Compound; Space group; System; Method; Result; measured
Pd3Mg3As4; P-43m; +0.8% [111] uniaxial strain; MACE-MPA-0 (machine-learned potential); atomic volume 21 Å3/atom; -
AuAg8In2Sb; Amm2; +1.6% biaxial strain in the (001) plane; MACE-MPA-0 (machine-learned potential); atomic volume 20 Å3/atom; -
Cd3BeS2Se2; P3m1; under biaxial strain of +0.5% in the (11-20) plane; PET-OMAD-S (machine-learned potential); "strain energy 0.321 meV atom⁻¹; avg. in-plane stress (+ = tension) 0.449 GPa"; -
fluorite-type SnO2; Fm-3m; -; PET-OMat-S (machine-learned potential); atomic volume 11 Å3/atom; SnO2 (P42/mnm): volume 11.92 Å³/atom (diffraction)